First-principles data

Crystal  Symmetry  System  Method  Remark  Result  measured
ordered ZrSSe₀.₅Te₀.₅  P3m1  -  PBE+D3(BJ)  -  calculated density 5.226 g cm⁻³; mean nearest-neighbour distance 2.653 Å; lattice parameter along the a axis 3.700 Å; average of the 6 shortest interatomic distances from the Zr site 2.674 Å  -
YInAlGaO₆  R3  ε_biax = +1% in the (0001) plane, all other strains zero  HSE06@PBE  -  calculated energy band gap 4.32 eV  -
yttrium indium gallium oxide YInGa₂O₆  P-3m1  -  PBE  -  hole conductivity effective mass (directional harmonic mean) 1.953 mₑ  -
titanium palladium silicide TiPdSi₂  Pmc2₁  under biaxial strain of +0.5% in the (100) plane  PBEsol  -  N(E) within ~0.2 eV of EF 0.430 states/eV per atom; strain energy per atom 0.230 meV atom⁻¹; average of the two in-plane principal stresses (tension taken as positive) 0.785 GPa  -
perovskite BaZrS3  Pnma  -3% biaxial strain in the (010) plane  PBEsol  -  d_max from Ba to its first coordination shell 3.543 Å; perpendicular strain ε⊥ along the (010) normal 2.729 %  -
Pb2Hg3Se5  I-4m2  -  PET-MAD-S 1.6 (machine-learned potential)  -  lowest optical phonon frequency at Γ (imaginary shown as negative) -32.39 1/cm  -
Sc2BiO4I  P4/mmm  -  GW (G₀W₀@PBEsol)  -  calculated direct gap Eg,dir 3.842 eV  -
lithium metagermanate (Li₂GeO₃)  Cmc2₁  under biaxial strain of -0.5% in the (010) plane  PBE+D3(BJ)  -  calculated energy band gap 3.61 eV  unstrained Li2GeO3 (Cmc21): optical gap = 6.0 eV
Fe₃Co₂Ni intermetallic  P4/mmm  -  PBEsol  -  magnetic moment 2.05 μ_B/atom  -
hafnium germanate (HfGeO₄)  Cmmm  -  PBE  -  enthalpy of formation -2.45 eV/atom  -
lutetium gold germanide LuAuGe  P6₃mc  -  PBE  -  average volume per atom 20.5 Å³ per atom  volume = 19.68 Å³/atom (diffraction)
ordered NaTa₀.₅Nb₀.₅O₃  Amm2  +2.4% [010] uniaxial strain  MACE-MPA-0 (machine-learned potential)  -  average volume per atom 13.0 Å³ per atom  -
Au₂CuSn intermetallic  Pmm2  -  PBE  doubtful: it includes the strain energy of another functional's geometry  enthalpy of formation -0.01 eV/atom  -
copper monoiodide (CuI)  P3m1  -  GFN1-xTB (tight binding)  doubtful: it relaxed to a cell whose proportions differ from the given one's by over 8%  calculated energy band gap 3.08 eV  CuI (F-43m): band gap = 3.1 eV (approximate value)
L12-ordered AuNi₃  -  -  PBE  -  enthalpy of formation 0.08 eV/atom  -
MnB4  Immm  spins alternating (110) planes  PBEsol  -  calculated density 4.541 g cm⁻³; mean nearest-neighbour distance 1.773 Å  MnB4 (monoclinic): density = 4.45 g/cm³ (theoretical density)